[DFT (r2SCAN)] YTaO4 [Cmc21]: E_f = -3.51 eV atom⁻¹ [measured: YTaO4 (M' monoclinic, P2/c): formation enthalpy = -2067 kJ/mol (powder, 298 K, oxide melt solution calorimetry with literature oxide enthalpies)]
[HISS] Fe5In [Cmmm] (remark: doubtful: the run may have ended in a false, metastable or unconverged electronic or spin state): net magnetization = 2.52 μ_B/atom
[DFT (PBEsol)] Ta5WCr4 [P4/mmm]: incompressibility = 240 GPa
[r2SCAN+SOC] La4AsPTe2 [Pmm2, No. 25], -1% biaxial strain parallel to (001): density of electronic states g(E) within roughly 0.2 eV on either side of the Fermi level = 0.347 states/eV per atom
[mBEEF] Pt2B [Pnnm], at 4 GPa: density of electronic states g(E) within roughly 0.2 eV on either side of the Fermi level = 0.244 states/eV per atom
[WC] LaPb [Pm-3m]: density of electronic states g(E) within roughly 0.2 eV on either side of the Fermi level = 1.421 states/eV per atom, mean Fermi velocity ⟨v_F⟩ = 3.860 10⁵ m/s
[MACE-MPA-0 (machine-learned potential)] magnesium cadmium zinc oxide Mg2CdZn4O7 [R3m, No. 160], [0001] axis strained uniaxially by -4.5%: ΔE vs. the undeformed cell = 14.03 meV per atom, uniaxial stress (tension positive) = -7.304 GPa
[SCAN] hafnium zirconium oxide Hf5ZrO3 [R3, No. 146] (remark: doubtful: it includes the strain energy of another functional's geometry): E_f = -1.91 eV atom⁻¹
[HSE06+D3] Al6Se5S [P3m1, No. 156], +3% biaxial strain parallel to (0001): calculated E_g (direct) = 2.428 eV, harmonic mean of the directional hole effective masses = 0.557 m0, ΔE vs. the undeformed cell = 15.58 meV per atom, half-trace of the in-plane stress tensor (compression negative) = 3.319 GPa
[rVV10] ErSeI [Pmmn, No. 59], -0.5% biaxial strain parallel to (001) (remark: not the ground state): lattice parameter along the a axis = 4.202 Å, lattice parameter b = 5.642 Å, unit-cell edge length c = 8.739 Å, crystallographic density D_x = 5.981 g cm⁻³, average nearest-neighbor distance ⟨d_NN⟩ = 2.907 Å, shortest I–neighbor distance in the first coordination shell = 3.049 Å
[DFT-LDA] Hf2Sn3S10 [P-3m1]: calculated E_g (direct) = 1.487 eV
[MACE-MPA-0 (machine-learned potential)] CaMg2CrSe4 [Fmmm] (remark: not the ground state): Debye temperature from elastic constants = 341.4 K
[DFT (PBEsol)] Eu-Pt-Cu-Al compound Eu2PtCuAl4 [Amm2, No. 38]: mean atomic volume = 19.6 Å³ per atom
[HSE03] Ca4Cu8GaGeAs6 [I-42m, No. 121] (remark: doubtful): density of electronic states g(E) within roughly 0.4 eV on either side of the Fermi level = 0.260 states/eV per atom
[DFT (r2SCAN)] Ba2CuInO3S [P4/nmm, No. 129]: harmonic mean of the directional hole effective masses = 1.064 m0, median optical excitation energy = 6.801 eV
[r2SCAN+D3(BJ)] Nb2Ta2S5Se3 [P3m1], at 3 GPa: calculated VBM–CBM gap = 0.00 eV
[DFT (PBEsol)] Cd6SnS3Se4 [Cm, No. 8]: E_f = -0.50 eV atom⁻¹
[MACE-MPA-0 (machine-learned potential)] Cd3Hg4S3Se4 [R3m, No. 160]: E_f = -0.22 eV atom⁻¹
[hybrid DFT (HSE06)] BaCo2Cl6 [P-31m]: maximum atom-resolved spin moment = 2.634 μ_B
[SevenNet-l3i5 (machine-learned potential)] La5P4Sb [R-3m, No. 166] (remark: without LO-TO splitting): highest optical phonon frequency at Γ = 254 1/cm
[r2SCAN+rVV10] tetradymite-type Sb2SeTe2 [R-3m, No. 166]: E_f = -0.20 eV atom⁻¹
[r2SCAN+D3(BJ)-ATM] C12H8AuN5O3 [C2]: E_f = 0.00 eV atom⁻¹
[DFT (PBEsol)] Ru-Pt compound RuPt [Pmma, No. 51]: E_f = 0.09 eV atom⁻¹
[rVV10] GeCl3F3Si [C2/m], at 1 GPa: calculated E_g (direct) = 4.253 eV